Task: estimate the DFT-LDA result for Sc2PBr3 (P4/mmm).
Answer: electronic density of states near the Fermi level (within about 0.4 eV) 0.334 states/eV per atom

Q: What does r²SCAN+D3(BJ) give for trigonal elemental selenium (remark: doubtful: it relaxed to a cell whose proportions differ from the given one's by over 8%)?
A: The electron effective mass is 0.22 m_0.

Q: What does DFT (PBEsol) give for a (001)-oriented slab of indium metal (In) (thickness ≈ 7 Å, Ag substituted for the outermost In)?
A: The electronic density of states near the Fermi level (within about 0.2 eV) is 0.309 states/eV per atom.

Q: What does DFT (PBEsol) give for a (110)-oriented slab of MnFePdSi (thickness ≈ 8 Å, Co substituted for the outermost Fe)?
A: The vacuum work function is 4.77 eV.

Task: estimate the DFT-LDA result for neutral antisite Si on the Ge sublattice (SiGe) in ordered Si0.5Ge0.5 (Pmma) (-1.2% biaxial strain in the (100) plane (cubic {110}), 32-atom supercell, Si-rich conditions) (remark: doubtful: it includes the strain energy of another functional's geometry).
Answer: formation energy E_f 0.05 eV

Experiment gives Ga0.5Al1.5O3 (alloy, R-3c) a band gap of 7.88 eV (film, XPS energy-loss onset).
Q: What does DFT (PBEsol) give for a (11-20)-oriented surface of ordered Ga0.5Al1.5O3 (R-3) (7.3 Å thick film)?
A: The computed energy band gap is 3.03 eV.

Q: What does optB88-vdW give for VSeO4 (P2_1/c)?
A: The maximum spin magnetic moment on a single atom is 0.944 Bohr magnetons.

Q: What does DFT (PBEsol) give for a (11-20)-oriented surface of MnCo (P-6m2) (6.1 Å thick film) (remark: doubtful)?
A: The vacuum work function is 4.53 eV.

Task: estimate the DFT (PBEsol) result for Mg3ZnS4 (Pm-3m) (remark: doubtful: the gap is so narrow that the bands may be crossed or inverted).
Answer: computed energy band gap 0.04 eV

Task: estimate the EAM (force field) result for PdNi2 (C2/c).
Answer: Voigt–Reuss–Hill shear modulus 49.49 GPa, aggregate Young's modulus Y (VRH) 133.6 GPa, ν_VRH 0.349, longitudinal acoustic velocity (polycrystalline average) 4.630 km s⁻¹, v_t (polycrystal) 2.227 km s⁻¹ and Debye temperature from elastic constants 321.9 K

Q: What does DFT-LDA give for Nb on the Mo site (NbMo) in Li2HfMoO6 (R3) (on 1 of 4 sublattice sites)?
A: The computed widest band gap in the vicinity of the Fermi level is 2.432 eV and the computed highest occupied to lowest unoccupied eigenvalue gap is 0.000 eV.

Q: What does LAK give for Ta3Nb2C5 (Cm)?
A: The electronic density of states near the Fermi level (within about 0.4 eV) is 0.700 states/eV per atom.